Calculated properties

Task: estimate the r²SCAN+rVV10 result for La5Sb4I (Immm, No. 71).
Answer: enthalpy of formation -1.50 eV atom⁻¹

Q: What does HSE06 (on a learned potential's structures, which DFT didn't relax again where its forces were small, with any size correction from that potential's own relaxations, and in HSE06's lattice) give for ZnScGaO4 (Imma) (ion: Cu, by: interstitial, directions: 1) (remark: here with no correction for the supercell's size)?
A: The copper interstitial migration energy along the most favorable pathway (HSE06) is 0.367 eV.

Task: estimate the r²SCAN+rVV10 result for the (10-11) Ca4CoO6 surface (R-3c, No. 167).
Answer: surface energy 1.53 J m-2

Task: estimate the r²SCAN+U+rVV10 result for the (10-1) NiWO4 surface (P2_1/c, No. 14).
Answer: surface energy 0.97 J m-2

Q: What does r²SCAN+rVV10 give for the (0001) surface of ScSiI (P-3m1)?
A: The WF is 4.35 eV.

Q: What does r²SCAN give for TiSi2O6 (C2/c)?
A: The calculated density is 3.17 g/cc, the energy above the lowest-energy combination of other phases is 24 meV per atom and the E_coh per atom is 6.55 eV atom⁻¹.

Q: What does r²SCAN give for the (120) Ho2Nb3Si4 surface (Pnma, No. 62)?
A: The surface energy is 2.14 J m-2.

Task: estimate the r²SCAN result for the (0001) surface of LiBiGe3Te5 (R3m) (remark: may be polar).
Answer: surface energy 0.39 J m-2

Q: What does r²SCAN give for HfTi2C3 (P-3m1, No. 164)?
A: The volume is 10.9 A^3/atom.

Task: estimate the r²SCAN result for ErPdSb (F-43m, No. 216).
Answer: volume 23.1 A^3/atom

Task: estimate the r²SCAN result for Co5Al4Ge (P4/mmm, No. 123).
Answer: volume 11.5 A^3/atom

Q: What does r²SCAN give for Mg3Se2S (Cc)?
A: The ε∞ (r2SCAN) is 4.10.

Task: estimate the HSE result for CsLuCdTe3 (Cmcm, No. 63).
Answer: theoretical minimum direct band gap 2.31 eV, theoretical band gap in the presence of spin-orbit coupling 1.97 eV, calculated density 5.86 g/cc and energy above the lowest-energy combination of other phases -8 meV per atom
As measured, CsLuCdTe3 (Cmcm) has a density of 6.106 g/cm³ (orthorhombic, X-ray density).

Q: What does r²SCAN give for In24GeSi23O72 (P312)?
A: The volume is 13.4 A^3/atom.

Q: What does r²SCAN give for Ni5GeP (P4/mmm, No. 123)?
A: The shear modulus μ is 80 GPa and the modulus of elasticity in tension is 212 GPa.

Task: estimate the r²SCAN result for CaCo2Si3 (Cmcm, No. 63).
Answer: volume 14.2 A^3/atom

Task: estimate the G0W0@r²SCAN (with r²SCAN's spin-orbit coupling added) result for CdAu2GeSe2S2 (C2, No. 5).
Answer: theoretical Eg^dir (G0W0+SOC) 2.85 eV and smallest vertical gap minus band gap by single-shot GW including spin-orbit effects 0.24 eV

Q: What does rev-vdW-DF2 give for Bi3AsTe6 (R3m)?
A: The enthalpy of formation is -0.15 eV atom⁻¹.

Task: estimate the r²SCAN result for KSr2ScSi2O8 (P-3m1).
Answer: net magnetization 0.00 μB/atom

Task: estimate the r²SCAN+rVV10 result for Li2CaSiO4 (Pmn2_1, No. 31).
Answer: volume 10.6 A^3/atom
Experimentally, Li2CaSiO4 (I-42m) has a volume of 10.33 Å³/atom (diffraction).

Q: What does r²SCAN give for Mn3Al2Ge (Cmmm, No. 65)?
A: The enthalpy of formation is -0.25 eV atom⁻¹.

Q: What does GGA-PBEsol give for Sr2Ag3In (Cm)?
A: The area-weighted mean surface energy from the Wulff construction is 0.667 J m-2, the Wulff area ratio A_{hkl}/A_total for the dominant form is 20 %, the Wulff shape flatness is 1.12, the degree of elongation of the equilibrium particle shape is 1.15, the sphericity of the equilibrium crystal shape is 0.93 and the formation energy of a 5 nm nanoparticle is -0.180 eV atom⁻¹.

Task: estimate the the study of a defect (r²SCAN, against HSE06's band edges) result for a Sb interstitial defect in Sr2Hf3O8 (C2/m, No. 12).
Answer: mid-gap defect formation energy in the most favourable chemical-potential limit 4.00 eV and formation energy of the interstitial with the Fermi level at midgap, referenced to the pure element 4.00 eV

Task: estimate the r²SCAN+rVV10 result for Si2Te3 (P-31m, No. 162).
Answer: theoretical energy gap 0.00 eV
When Si2Te3 (P-31c) is measured, the band gap is 2.2 eV.

Task: estimate the G0W0@r²SCAN result for ordered Mg0.5Hg0.5Te (R3m, No. 160).
Answer: one-shot GW band gap 1.19 eV

Task: estimate the r²SCAN+rVV10 result for SiSe (Cmc2_1, No. 36).
Answer: enthalpy of formation -0.33 eV atom⁻¹

Task: estimate the r²SCAN result for ZnZrN2 (Pna2_1, No. 33).
Answer: calculated density 5.66 g/cc, energy above the lowest-energy combination of other phases 59 meV per atom and E_coh per atom 5.25 eV atom⁻¹

Task: estimate the HSE result for Ba3SrSnO6 (R-3c, No. 167).
Answer: theoretical minimum direct band gap 4.64 eV and theoretical band gap in the presence of spin-orbit coupling 4.61 eV

Q: What does r²SCAN give for Sc2PtSi (Amm2, No. 38)?
A: The bulk modulus B0 is 115 GPa.

Q: What does r²SCAN+U give for ZnGa8V7O24 (P-3m1, No. 164)?
A: The enthalpy of formation is -2.25 eV atom⁻¹.

Task: estimate the r²SCAN result for Hf36F (P3m1, No. 156) (no spin).
Answer: volume 22.0 A^3/atom

Q: What does r²SCAN+rVV10 give for La2SbBr2 (R-3m)?
A: The enthalpy of formation is -1.87 eV atom⁻¹.